crystal; space group; case; method; remark; result; measured
ordered GaP₀.₈Sb₀.₂; R3m; at a pressure of 6 GPa; GW (G0W0 from r²SCAN); doubtful; computed band gap 0.6 eV; -
lead aluminum tantalum oxide (Pb₂AlTaO₆); Fm3̄m; at a pressure of 1.5 GPa; GAM; -; lowest optical-branch frequency at the BZ center (negative for an imaginary mode) 29.02 cm^-1; -
potassium gallium oxide (KGaO₂); Pna2₁; -; r²SCAN+rVV10; -; electron effective mass m* 0.39 m_e; -
ordered CdS₀.₆Se₀.₂Te₀.₂; R3m; -; Stillinger-Weber (force field); -; incompressibility 55 GPa; -
cesium potassium gold antimonide (Cs₃K₂AuSb₂); R3̄m; -; r²SCAN+D3(BJ); without LO-TO splitting; top zone-centre optical mode 164 cm^-1; -
ordered CaAuP₀.₅As₀.₅; P3m1; at a pressure of 4 GPa; PBEsol; -; "unit-cell parameter a 4.274 Å; c 7.509 Å; ρ 8.108 g/cm3; average distance from each atom to its closest neighbor 2.659 Å; average nearest-neighbor distance at the 3-coordinate As site 2.482 Å"; -
FePtNi intermetallic; I4mm; +2.4% biaxial strain parallel to (110), zero out-of-plane strain; PBEsol; -; lowest optical-branch frequency at the BZ center (negative for an imaginary mode) 112.7 cm^-1; -
ordered In₀.₂Al₀.₈P₀.₆As₀.₄; Imm2; under biaxial strain of -3.6% in the (001) plane; rSCAN; -; computed minimum direct band gap 1.958 eV; -
ordered HgAs₁.₅P₀.₅; Pc; -; PBEsol; -; electron effective mass m* 0.13 m_e; -
mercury tin bismuth arsenide (Hg₂Sn₂Bi₃As); C2; -; PET-OMAD-S (machine-learned potential); doubtful: the cell and its end members may not have kept one structure; enthalpy of mixing ΔH_mix from the I4̄2d end members HgSnAs₂ and HgSnBi₂ -9.670 meV atom⁻¹; -
Zr2Fe2Al; Immm; -; LDA; -; mean density of states in a window of roughly ±0.2 eV centred on E_F 0.758 states/eV per atom; -
V₆CN₅; P3̄m1; -; HSE06; -; mean density of states in a window of roughly ±0.4 eV centred on E_F 0.446 states/eV per atom; -
As₂Se₃; P3̄m1; at a pressure of 2 GPa; r²SCAN+D3(BJ); -; lowest optical-branch frequency at the BZ center (negative for an imaginary mode) 70.46 cm^-1; -
CsRb₃TeHI; Imm2; strained +3% in shear between [100] and [010]; r²SCAN; -; "E_strain 0.723 meV atom⁻¹; shear stress component 0.179 GPa"; -
Na2AuCuTe2; P-6m2; -; HSE06; -; computed minimum direct band gap 0.196 eV; -
LaAgInGa2; Imm2; -; PET-OMAD-S (machine-learned potential); -; "arithmetic mean of the Voigt and Reuss shear moduli 29.43 GPa; Young's modulus (Voigt–Reuss–Hill average) 77.58 GPa; Poisson's ratio from the Hill-averaged bulk and shear moduli 0.318; longitudinal acoustic velocity (polycrystalline average) 3.784 km/s; aggregate shear-wave velocity V_S 1.955 km/s; elastic Debye temperature θ_D 233.9 K"; -
AlAsO₄; F4̄3m; -; TASK; doubtful; harmonic mean of the directional hole effective masses 1.826 m_e; -
NbRh₂Al intermetallic; P4/mmm; -; HSE06; -; "stiffness matrix element C13 164.7 GPa; stiffness matrix element C33 376.5 GPa; stiffness matrix element C44 128.2 GPa; Poisson's ratio from the Hill-averaged bulk and shear moduli 0.288; longitudinal acoustic velocity (polycrystalline average) 6.409 km/s; aggregate shear-wave velocity V_S 3.494 km/s"; -
Si-III; -; under biaxial strain of +1.5% in the (110) plane; r²SCAN; -; cell volume per atom 19 A^3/atom; unstrained Si (Ia-3): volume = 18.26 Å³/atom (diffraction)
AgHSe; Aem2; under biaxial strain of +3% in the (100) plane; LDA; -; lowest optical-branch frequency at the BZ center (negative for an imaginary mode) 36.83 cm^-1; -
Hf₄W intermetallic; I4/m; -; HSE06; -; cell volume per atom 21 A^3/atom; -
Sc₂AuAg₃ intermetallic; P4mm; -; PBEsol; -; "stiffness matrix element C33 199.4 GPa; stiffness matrix element C44 56.60 GPa; Poisson's ratio from the Hill-averaged bulk and shear moduli 0.327"; -
tantalum hafnium vanadium nitride (Ta₂HfVN₄); P4mm; constrained to the Ta₂NbVN₄ lattice; vdW-DF-cx; -; mean density of states in a window of roughly ±0.2 eV centred on E_F 0.475 states/eV per atom; -
strontium gold phosphide (Sr₂AuP); Fm3̄m; -; TM; -; harmonic mean of the directional hole effective masses 0.165 m_e; -